Calculated properties

Rb5LiC36F6 (Pm)
functional: r²SCAN+rVV10
average volume per atom: 12.0 Å³/atom

RaBaHf2O6 (Fm-3m)
functional: r²SCAN
ε∞ (r2SCAN): 4.37

Cu(OH)F (P2_1/c)
functional: r²SCAN+rVV10
largest atomic magnetic moment: 0.71 μB
magnetization: 0.00 T
ferromagnetic stabilization energy relative to the lowest competing magnetic order: -2 meV per magnetic atom

RbSmO2 (R-3m)
functional: PBE
shear modulus: 42 GPa
Young's modulus of elasticity: 107 GPa

InSeI (P3m1)
functional: a learned potential, which relaxed it where DFT didn't
equilibrium volume predicted by a machine-learned interatomic potential: 30.11 Å³/atom
MLIP formation energy of the MLIP-relaxed structure: -0.637 eV/atom
energy relative to competing phases after MLIP-only relaxation: 31 meV atom⁻¹

MnSe (P4/nmm)
functional: HSE06
ΔEf: -1.00 eV/atom
experiment: MnSe (Fm-3m): formation enthalpy -178 kJ/mol, or -0.922 eV/atom

Li2MoO3 (P-1)
functional: r²SCAN+U+rVV10
largest atomic magnetic moment: 1.01 μB
magnetization: 0.00 T
ferromagnetic stabilization energy relative to the lowest competing magnetic order: -108 meV per magnetic atom

KVMoO6 (Pnma)
functional: G0W0 with the Bethe-Salpeter equation (from r²SCAN)
computed G0W0+BSE optical gap: 3.49 eV
lowest direct exciton energy (G0W0+BSE): 3.49 eV
computed electron–hole binding energy counted in the optical gap E_opt: 1.18 eV

belloite (Cu(OH)Cl)
functional: HSE06
computed band gap Eg: 3.29 eV
experiment: optical gap 2.4 eV (roughly, taking the absorption edge as indirect, at room temperature, by optical absorption, on a powder)

SrAu2S2 (I4_1/amd)
functional: r²SCAN
ε∞ (r2SCAN): 6.45

BaEu2PdO5 (P4/mbm)
functional: PBEsol
Hubbard-I f-to-conduction-band excitation energy: 7.6 eV

SrIBr (Pnma)
functional: vdW-DF3-opt2
magnetic moment per atom: 0.00 μB per atom

SrCuIO6 (R3)
functional: HSE06
electronic band gap at the HSE06 level: 2.19 eV

Ca4Eu2Mg3 (I4/mcm)
functional: PBE
average volume per atom: 36.7 Å³/atom

CsLaYCl7 (Cmcm)
functional: r²SCAN+rVV10
ΔEf: -2.68 eV/atom

Mo2Mn4ZnAl (R-3m)
functional: PBE
ΔEf: -0.02 eV/atom